According to DFT (r2SCAN), Sc2ZnIn (P4/mmm, no. 123) has a formation energy of -0.50 eV per atom. According to DFT (LDA), Tl3TeCl (C2/m, no. 12) (remark: doubtful: it includes the strain energy of another functional's geometry) has a formation energy of -0.45 eV per atom. At the DFT (LDA) level, Sr3Y2Ag2O5Se2 (I4/mmm) (remark: doubtful: it includes the strain energy of another functional's geometry) shows a formation energy of -2.54 eV per atom. At the DFT (r2SCAN) level, zirconium trialuminide (P4/mmm, no. 123) shows a formation energy of -0.15 eV per atom. In the lab, Al3Zr (I4/mmm) shows a formation enthalpy of -196 kJ/mol, or -0.5079 eV/atom (Knudsen effusion). According to GAM, Mg3Sc2O6 (R3m, no. 160) (remark: doubtful: it includes the strain energy of another functional's geometry) has a formation energy of -2.57 eV per atom. At the hybrid DFT (HSE06) level, Ti2PdIn (P4/mmm, no. 123) (remark: doubtful: it includes the strain energy of another functional's geometry) shows a formation energy of -0.38 eV per atom. At the hybrid DFT (HSE06) level, ordered Cs1.5K0.5Pb2O3 (R3, no. 146) shows a formation energy of -1.20 eV per atom. According to optB88-vdW, LiAg2NbS4 (P-42m, no. 111) has a formation energy of -0.81 eV per atom. At the DFT (LDA) level, Fe6ZnGe (P4/mmm, no. 123) shows a formation energy of -0.05 eV per atom. According to DFT-PBEsol, Y2Ga (I4/mcm, no. 140) has a formation energy of -0.42 eV per atom. At the r²SCAN+SOC level, Nb2H (C2/m, no. 12) (remark: doubtful: it includes the strain energy of another functional's geometry) shows a formation energy of -0.16 eV per atom. According to MACE-MPA-0 (machine-learned potential), La2Y2O (P4/mmm, no. 123) has a formation energy of -1.20 eV per atom. At the DFT (r2SCAN) level, ordered Bi2Se0.5S1.5Te (Pm, no. 6) (remark: doubtful: it includes the strain energy of another functional's geometry) shows a formation energy of -0.31 eV per atom. At the DFT-PBEsol level, Ti3Ir2ZnGa2Al (Amm2, no. 38) shows a formation energy of -0.63 eV per atom. According to hybrid DFT (HSE06), ordered Hf0.5Zr1.5Pt (P4mm, no. 99) has a formation energy of -0.82 eV per atom. At the vdW-DF-cx level, K2LiSb (F-43m, no. 216) shows a formation energy of -0.50 eV per atom.